The (110) surface of BaCd (space group Pm-3m, No. 221) (5.9 Å thick layer) was studied in HSE06, where its work function equals 2.43 eV. Within r2SCAN, hafnium-site vanadium in HfCuAl2 (space group P4/mmm, No. 123) (on 1 of 8 sublattice sites) is found to have an a-axis length of 3.990 Å, a c-axis lattice parameter of 3.904 Å, an average distance from the impurity site to the 12 nearest atoms of 2.739 Å and a volume change per atom of -1.868 %. A neutral aluminum-on-gallium antisite defect (Al_Ga) in GaAl3P2As2 (space group P-4m2, No. 115) (32-atom supercell, referenced to the pure elements) was studied in PET-OMat-S+D3(BJ) (machine-learned potential), where its defect formation enthalpy ΔH_f equals -0.35 eV. Fr4SbAs5 (space group Cm, No. 8) was studied in HSE06, where its calculated density equals 5.160 g cm⁻³, its average nearest-neighbor distance equals 2.972 Å, its a-axis length equals 10.02 Å, its b-axis length equals 10.88 Å, its c-axis lattice parameter equals 9.517 Å and its β (conventional cell) equals 120.5 °. Nitrogen-site phosphorus (P_N) in Ta4Al2CN (space group P-3m1, No. 164) (on 1 of 4 sublattice sites) was studied in WC, where its DOS within ~0.4 eV of E_F equals 0.330 states/eV per atom. Experiment gives MgMoO4 (C2/m) an optical gap of 4.97 eV (the energy at which the edge's Urbach tails converge, from 100 to 500 K, by optical absorption, on a single crystal). Within PBEsol, β-MgMoO4 is found to have a calculated largest energy gap near the Fermi level of 3.714 eV and a calculated gap between the highest occupied and lowest unoccupied levels of 3.714 eV. Within WC, Mg4PdZn2 (space group R-3m, No. 166) is found to have a DOS within ~0.2 eV of E_F of 0.320 states/eV per atom. Mercury-site indium (In_Hg) (next to 4 Se) in Hg3Zn5SSe7 (space group Pm, No. 6) (on 1 of 6 sublattice sites) was studied in r2SCAN, where its calculated largest energy gap near the Fermi level equals 0.712 eV and its calculated gap between the highest occupied and lowest unoccupied levels equals 0.000 eV. The (0001) surface of Fe3Si (space group P6_3/mmc, No. 194) (4.1 Å thick layer) was studied in vdW-DF-C09 (remark: doubtful: it includes the strain energy of another functional's geometry), where its surface energy equals 2.53 J m⁻². Within HSE06, a (0001) film of Pt2In3 (about 11 Å thick, with Ga for the outermost In) (remark: doubtful) is found to have a work function of 4.75 eV. Within HSEsol, a (001)-oriented film of CaMgF4 (roughly 8 angstroms thick, using the ordered phase's crystallographic axes, outermost fluorine atoms replaced by bromine) is found to have a calculated band gap of 5.80 eV. Within r²SCAN+SOC, a neutral tin-on-germanium antisite defect (Sn_Ge) (site 1 of 2) in Y8Ge5Sn (space group I-4, No. 82) (28-atom simulation cell) is found to have a DOS within ~0.4 eV of E_F of 0.387 states/eV per atom. Titanium-site rhenium (Re_Ti) in rutile (TiO2) (on 1 of 16 sublattice sites) was studied in LDA, where its total magnetic moment per cell equals 2.949 μB and its highest spin magnetic moment among all atomic sites equals 1.351 μB. A 2D sheet of HfZrS2Se2 (space group P2_1/m, No. 11) (1 monolayer) was studied in HSE06+D3, where its electron affinity equals 4.98 eV. The (101) surface of Nb2Co2In (space group P4/mbm, No. 127) (7.0 Å thick layer) was studied in HISS, where its calculated band gap equals 0.00 eV. Within SevenNet-0 (machine-learned potential), Cu3AgBi2O6 (space group P2_1/c, No. 14) is found to have a formation enthalpy of -0.76 eV per atom. A neutral vacant silicon site (Va_Si) (6-fold site) in Sc2Cu2Si3 (space group P2_1/m, No. 11) (28-atom supercell, referenced to the pure elements) was studied in HSE06 (remark: doubtful: it includes the strain energy of another functional's geometry), where its defect formation enthalpy ΔH_f equals 2.33 eV. Selenium-site iodine (I_Se) (site 2 of 4) in Ta3RuSe8 (space group Cm, No. 8) (on 1 of 16 sublattice sites) was studied in optB88-vdW (remark: doubtful: it includes the strain energy of another functional's geometry), where its substitutional energy equals 0.03 eV. LaZnAl (space group Pnma, No. 62) was studied in HSE06, where its DOS within ~0.4 eV of E_F equals 0.395 states/eV per atom. AlGaTeSe4 (space group I-4, No. 82) was studied in r²SCAN+D3(BJ), where its formation enthalpy equals -0.62 eV per atom. Within r²SCAN+D4, a neutral vacant phosphorus site (Va_P) (site 3 of 4) in In8P4As3Sb (space group P3m1, No. 156) (48-atom simulation cell) (remark: doubtful: the moment doesn't fit the electron count, so bands are partly filled on this k-mesh) is found to have a total magnetic moment per cell of 0.501 μB and a highest spin magnetic moment among all atomic sites of 0.045 μB. Within r2SCAN, a neutral Zn-on-Sn antisite in Zn2SnSe4 (space group P-42m) (28-atom cell) is found to have a mean outward relaxation of the nearest neighbours around the defect of -0.110 Å and a maximum atomic displacement in the host lattice of 0.127 Å. A (110)-oriented film of BaGa2Al4 (roughly 9 angstroms thick, using the ordered phase's crystallographic axes, outermost gallium atoms replaced by germanium) was studied in MS-B86bl, where its work function equals 3.79 eV. The (110) surface of WMn2Ga (space group P4/mmm, No. 123) (6.3 Å thick layer) was studied in PBEsol, where its average nearest-neighbor distance equals 2.497 Å, its film thickness (nucleus to nucleus) equals 4.902 Å and its minimum distance between any two atoms equals 2.456 Å. Within PBEsol+D3, the (11-20) surface of InGa4Bi (space group P6/mmm, No. 191) (4.7 Å thick layer) is found to have a work function of 4.35 eV. Within PBEsol, the (10-10) surface of NiNbP2 (space group P6_3/mmc, No. 194) (11.6 Å thick layer) is found to have a work function of 4.91 eV. The (110) surface of Y2Cu2Ga (space group Cmmm, No. 65) (3.9 Å thick layer) was studied in optPBE-vdW, where its DOS within ~0.2 eV of E_F equals 1.031 states/eV per atom. 3R-ScAgO2 was studied in r²SCAN+D3(BJ), where its cell volume per atom equals 13.6 Å^3/atom. The (100) surface of K2NaTiOF5 (space group I4mm, No. 107) (11.7 Å thick layer) was studied in r2SCAN, where its surface energy equals 0.45 J m⁻². Within PET-OMat-S (machine-learned potential), Hf2IrAl3 (space group P63/mmc) is found to have an elastic stiffness coefficient c44 of 106.5 GPa, a Poisson's ratio (Voigt–Reuss–Hill average) of 0.250, an aggregate compressional wave velocity V_P of 5.049 km s⁻¹, a transverse wave speed c_T in a polycrystalline solid of 2.916 km s⁻¹ and a θ_D^el of 376.4 K. Ti4Ni3Ag5Al4 (space group P-43m) was studied in SevenNet-0 (machine-learned potential), where its formation enthalpy equals -0.22 eV per atom. As measured, MgGeO3 (Pbca) has an optical gap of 5.68 eV (polycrystal, 295 K, diffuse reflectance). ilmenite-type MgGeO3 (space group R-3, No. 148) was studied in r²SCAN+SOC, where its calculated largest energy gap near the Fermi level equals 4.925 eV and its calculated gap between the highest occupied and lowest unoccupied levels equals 4.925 eV.